tetragonal PdO [#131] / r²SCAN / average volume per atom 12.5 Å³ per atom; vs lab value: volume = 12.23 Å³/atom (diffraction)
rhombohedral Mo2Ru4CuAl [#166] / r²SCAN / average volume per atom 13.9 Å³ per atom
trigonal Ba3Sc2ZrS9 [#164] / GGA-PBEsol / average volume per atom 24.2 Å³ per atom
hexagonal LiCuS [#194] / GGA-PBEsol / average volume per atom 14.3 Å³ per atom
orthorhombic Ru2IrZn6Pd3 [#65] / HSE / average volume per atom 13.8 Å³ per atom
monoclinic Nb5Pb [#10] / r2SCAN+rVV10+SOC / average volume per atom 18.7 Å³ per atom
CaGeO3 perovskite [#62], +1% [001] uniaxial strain / r²SCAN / average volume per atom 10.4 Å³ per atom; vs lab value: unstrained CaGeO3 (Pnma): volume = 10.32 Å³/atom (diffraction)
monoclinic LaY2Rh3C6 [#5] / GGA-PBEsol (remark: doubtful: it relaxed to a cell whose proportions differ from the given one's by over 8%) / average volume per atom 13.5 Å³ per atom
NbPtZn [P-6m2] / PET-MAD-S 1.6 (machine-learned potential) / average volume per atom 15.5 Å³ per atom
monoclinic HfNb2C2 [#12] / r²SCAN / average volume per atom 13.9 Å³ per atom
tetragonal Ba2HfSe4 [#139] / PET-OMAD-S+D3(BJ) (machine-learned potential) / average volume per atom 29.2 Å³ per atom
In3Al2Sb3As2 [R3m], at 1.5 GPa / r2SCAN+SOC / average volume per atom 29.3 Å³ per atom
tetragonal TiPtAg [#107] / GGA-PBEsol / average volume per atom 15.8 Å³ per atom
rhombohedral MoB3 [#166] / DFT-LDA / average volume per atom 8.8 Å³ per atom
trigonal ScIn5N6 [#156] / PET-MAD-S 1.6 (machine-learned potential) / average volume per atom 15.4 Å³ per atom
Hg2SeS [Cmmm] / GGA-PBEsol / average volume per atom 28.5 Å³ per atom